Simulation summary

Formula, Space group, Case, Functional, Remark, top zone-centre optical mode [cm⁻¹], experimental value
AgP₃O₆, P2/m, -, r²SCAN, without LO-TO splitting, 878, -
RhNiCu, P4mm, -, r²SCAN, without LO-TO splitting, 274, -
SnSe2, I-42d, -3% uniaxial strain along [110], PET-OMat-S (machine-learned potential), without LO-TO splitting, 231, -
BaOBr, C2/m, -, HSE06+D3, without LO-TO splitting, 879, -
HfPdAl2, P4/mmm, on the lattice of HfPdGa2, HSE06, without LO-TO splitting, 326, -
Fr₂K₂OI₂, I4/mmm, -, optPBE-vdW, without LO-TO splitting, 239, -
MgAg₂Al₂, C2/m, at 1.5 gigapascals, PET-OMat-S (machine-learned potential), without LO-TO splitting, 348, -
Sr₂SH₂, I4/mmm, using the Ba₂SH₂ cell parameters, HSE06, without LO-TO splitting, 858, -
Co2CdGe2, P-3m1, -, HISS, without LO-TO splitting, 306, -
double perovskite Ba₂CdWO₆, -, -, r²SCAN, without LO-TO splitting, 842, "highest zone-centre phonon 845 cm⁻¹ (powder, Raman)"
LuCo₄Au, F4̄3m, -, MACE-MPA-0 (machine-learned potential), without LO-TO splitting, 213, -
BeHg₂ZnTe₄, R3m, +1.2% biaxial strain parallel to (101̄0), r²SCAN, without LO-TO splitting, 449, -
MgHg2Zn2S5, R3m, -, PET-MAD-S 1.6 (machine-learned potential), without LO-TO splitting, 378, -
ordered In₀.₂₅Al₀.₅Ga₀.₂₅As₀.₅Sb₀.₅, Pm, -1.5% biaxial strain parallel to (010), PET-OMAD-S (machine-learned potential), without LO-TO splitting, 357, -
Zn₂CdTeO₆, R3, -, r²SCAN+D4, without LO-TO splitting, 711, -
LiZn₂AlSe₄, I4̄2m, -, MACE-MPA-0 (machine-learned potential), without LO-TO splitting, 363, -